Calculated properties

| Crystal | Space group | Case | observed | Functional | Result |
|---|---|---|---|---|---|
| tetragonal CuSrSi$_2$O$_6$ | No. 87 | - | - | r²SCAN | volumetric mass density 3.78 g/cc; energy relative to the most stable decomposition products 31 meV atom⁻¹; cohesive energy of the solid 5.87 eV/atom |
| orthorhombic InCuK$_2$P$_2$ | No. 72 | - | - | r²SCAN+rVV10 | volume per atom 23.2 A^3/atom |
| hexagonal V$_2$CN | No. 194 | - | - | r²SCAN | B$_0$ 327 GPa |
| CoI6 | P42/n | - | - | r²SCAN+U | calculated bandgap energy 1.93 eV |
| YCo2B2 | C2/c | - | YCo2B2 (I4/mmm): volume = 11.84 Å³/atom (diffraction) | PBE | volume per atom 11.9 A^3/atom |
| Na3In(PO4)2 | C2/m | - | - | r²SCAN | E$_{form}$ -2.38 eV/atom |
| cubic Cu$_2$S | - | - | - | PBE | net spin moment 0.00 μB per atom |
| rhombohedral BiPbPd$_3$S$_2$ | No. 166 | compare: mixture | - | RPBE | RPBE band gap 0.00 eV |
| monoclinic Al$_5$CoFe | No. 8 | - | - | r²SCAN | volume per atom 14.2 A^3/atom |
| cubic Mo$_3$Sb | No. 223 | - | - | r²SCAN | E$_{form}$ 0.10 eV/atom |
| orthorhombic Fe$_5$Mn$_4$Mg$_2$Ge$_9$ | No. 35 | - | - | r²SCAN | maximum atomic magnetic moment μ$_{max}$ 2.84 μ_B; spontaneous magnetization 0.24 T; magnitude of the spin polarization at the Fermi level 33 %; magnetic energy difference ΔE = E$_{other}$ − E$_{FM}$ (lowest-energy other order) -26 meV per magnetic atom |
| monoclinic FeNi$_2$Se$_4$ | No. 12 | - | - | r²SCAN+rVV10 | E$_{form}$ -0.35 eV/atom |